## ThTi2O6 in C2/c
DFT (PBEsol) results
computed VBM–CBM gap: 3.24 eV

## KSrLaTeO6 in F-43m
DFT (r2SCAN) results
formation enthalpy: -2.18 eV per atom

## Ag2TaNbO6 in R-3
DFT (PBEsol) results
remark: doubtful: it includes the strain energy of another functional's geometry
formation enthalpy: -1.93 eV per atom

## 1T-HfS2 in P-3m1
PBE+D3(BJ) results
remark: without LO-TO splitting
top zone-centre optical mode: 331 cm⁻¹
experiment: highest zone-centre phonon 338 cm⁻¹ (Raman at room temperature)

## MoAs in P63/mmc
DFT (PBEsol) results
density: 8.955 g cm⁻³
mean distance to the closest neighbouring atom: 2.540 Å
unit-cell parameter a: 3.302 Å
length of lattice vector c: 6.713 Å
⟨d⟩ from the Mo site to its 8 NNs: 2.730 Å

## ordered In0.5Sc0.5N in P3m1
PET-OMat-S (machine-learned potential) results
atomic volume: 15.2 Å^3/atom

## TiGa in P4/nmm
DFT (PBEsol) results
lowest optical-branch frequency at the BZ center (negative for an imaginary mode): 26.48 cm⁻¹

## Sc4In3N7 in R-3m, R-3m ordering, 29% unlike pairs
PET-OMAD-S (machine-learned potential) results
atomic volume: 11.7 Å^3/atom